Calculations on VMoC in I-4m2 with DFT (PBE) yield a V/N of 12.0 Å³/atom. When ZrC (Fm-3m) is measured, the volume is 12.98 Å³/atom (298 K, diffraction). Calculations on cubic zirconium(IV) carbide with optB88-vdW yield a V/N of 13.1 Å³/atom. With DFT (PBEsol), we obtain for ZrTi3Si3Ge in Pm a V/N of 15.5 Å³/atom. With DFT (PBEsol), we obtain for TiWO$_5$ in #107 (at a pressure of 12 GPa) a V/N of 15.7 Å³/atom. Calculations on SnHfSiO$_6$ in #3 (+1% biaxial strain parallel to (001)) with DFT (PBE) yield a V/N of 20.6 Å³/atom. Calculations on Al$_2$Ga$_2$PSb$_3$ in #38 (at a pressure of 0.5 GPa) with PET-MAD-S 1.6 (machine-learned potential) yield a V/N of 26.6 Å³/atom. With DFT (PBE), we obtain for PbAs in #187 a V/N of 25.9 Å³/atom. Calculations on NbWSe4 in P-3m1 with GFN1-xTB (tight binding) yield a V/N of 18.3 Å³/atom. With MS2, we obtain for TiHfCN in #123 (+2% biaxial strain parallel to (001)) a V/N of 11.2 Å³/atom. With SevenNet-0 (machine-learned potential), we obtain for Mo$_2$Co in #225 (at a pressure of 4.5 GPa) a V/N of 15.3 Å³/atom. Calculations on Sn$_2$Si$_3$ in #12 with GFN1-xTB (tight binding) yield a V/N of 25.3 Å³/atom. Calculations on KLiTaNbO$_6$ in #146 with DFT (PBEsol) yield a V/N of 12.3 Å³/atom. When unstrained FeS2 (Pnnm) is measured, the volume is 13.61 Å³/atom (diffraction). With DFT (r2SCAN), we obtain for orthorhombic ferrous disulfide (-1.5% biaxial strain parallel to (001)) a V/N of 13.2 Å³/atom. With rigid-ion Morse (force field), we obtain for MgZnO$_2$ in #31 (-3% uniaxial strain parallel to [010]) a V/N of 11.8 Å³/atom. With PET-OMAD-S (machine-learned potential), we obtain for CsTlNb$_2$O$_7$ in #123 a V/N of 15.4 Å³/atom. In the lab, RuS2 (Pa-3) shows a volume of 14.72 Å³/atom (diffraction). With PET-OMat-S (machine-learned potential), we obtain for ruthenium(IV) sulfide (RuS$_2$) in #58 a V/N of 15.5 Å³/atom. With PET-MAD-S 1.6 (machine-learned potential), we obtain for Zr$_3$Mo$_2$N$_5$ in #166 (at a pressure of 6 GPa) a V/N of 11.0 Å³/atom. In experiments on SrZnO2 (Pnma) at ambient pressure, the volume is 13.90 Å³/atom (diffraction). Calculations on strontium zincate (SrZnO$_2$) in #156 (at a pressure of 0.5 GPa) with DFT (PBE) yield a V/N of 17.0 Å³/atom. With DFT (LDA), we obtain for Cs2Pb2Cl3Br3 in Cm (+1.6% biaxial strain in the (100) plane) a V/N of 36.9 Å³/atom. Calculations on CdMnSSe in #8 (-1.5% biaxial strain parallel to (001)) with DFT (PBEsol) yield a V/N of 24.2 Å³/atom. With rSCAN, we obtain for NbAl in #187 a V/N of 17.2 Å³/atom. With DFT (r2SCAN), we obtain for RuPdNi$_2$Ge$_4$ in #6 (+0.5% biaxial strain parallel to (001)) a V/N of 14.5 Å³/atom. Measurements on Ba2CaWO6 (I4/m) find a volume of 14.81 Å³/atom (diffraction). Calculations on barium calcium tungsten oxide (Ba$_2$CaWO$_6$) in #87 with vdW-DF-C09 yield a V/N of 14.7 Å³/atom. Experimentally, CuZn2As2O8 (P-1) has a volume of 12.04 Å³/atom (diffraction). With DFT (PBEsol), we obtain for CuZn$_2$As$_2$O$_8$ in #2 a V/N of 12.1 Å³/atom.